Simulation summary

With PBE+U, we obtain for Sr₃SnTi₂O₉ [P4/mmm, tetragonal] a volume per atom of 13.0 Å3/atom.
With PBE, we obtain for AuCuSn₈ [C222, orthorhombic] (uniaxial strain ε = +0.5% along [010]) a D(E) averaged from about 0.2 eV below to about 0.2 eV above EF of 0.453 states/eV per atom.
Calculations on CuCl₂ [Fm3̄m, cubic] with PBE+D3 (remark: doubtful: it includes the strain energy of another functional's geometry) yield a total energy with respect to the P4/mmm structure of 232.6 meV atom⁻¹.
With PBEsol, we obtain for a 2D sheet of SnSiS₂Se₂ (-1.2% in-plane biaxial strain) an elastic strain energy of 3.946 meV atom⁻¹ and a mean normal membrane stress (tension positive) of -1.378 N/m.
With PBE, we obtain for Y₃Fe₃Ga₄Al₄ [Immm, orthorhombic] a unit-cell parameter a of 4.230 Å, a lattice parameter b of 9.404 Å and a lattice constant c of 12.35 Å.
Calculations on PbHfSi₃O₉ [P6̄c2, hexagonal] with SCAN yield a calculated smallest valence-to-conduction band gap at the same k-point of 4.082 eV.
Calculations on Rb₂SnCl₆ [P4/mnc, tetragonal] with PBE yield an E_f of -1.52 eV/atom. Measurements on Rb2SnCl6 (Fm-3m) find a formation enthalpy of -1529 kJ/mol (single crystal, 298 K).
With vdW-DF-C09, we obtain for NaScTi₂O₆ [P4/mmm, tetragonal] a hole effective mass (harmonic mean over directions) of 1.149 m0.
With HSE06@PBE, we obtain for YInF₆ [P4/mmm, tetragonal] (biaxially strained by -0.75% in the (110) plane) a calculated smallest valence-to-conduction band gap at the same k-point of 7.306 eV.
Calculations on a 2D sheet of WMoO₆ with rev-vdW-DF2 (remark: doubtful) yield an E_vac − E_VBM of 8.18 eV.
With PBEsol, we obtain for a 2D sheet of PbSe (-2% in-plane biaxial strain) a calculated band-gap energy of 1.00 eV.
With LDA, we obtain for Ga₂AlP₂As [P3m1, trigonal] a volume per atom of 20.8 Å3/atom.
Calculations on Zr4SSe6Te [P3m1] (-0.5% biaxial strain in the (0001) plane) with GFN1-xTB (tight binding) (remark: doubtful: it relaxed to a cell whose proportions differ from the given one's by over 8%) yield an elastic strain energy of 0.295 meV atom⁻¹ and a mean in-plane stress σ∥ (positive = tensile) of -0.444 GPa.
Calculations on stishovite (SiO2) [P42/mnm] with WC yield a calculated smallest valence-to-conduction band gap at the same k-point of 5.366 eV. Experiment gives it an optical gap of 8.75 eV (single crystal, 290 K, optical absorption threshold).
With PBEsol, we obtain for a 2D sheet of Hf₃SSe₃Te₂ a work function of 4.86 eV.
Calculations on AuLiSe [P4/mmm, tetragonal] with PET-OMAD-S (machine-learned potential) (remark: without LO-TO splitting) yield a top zone-centre optical mode of 319 cm^-1.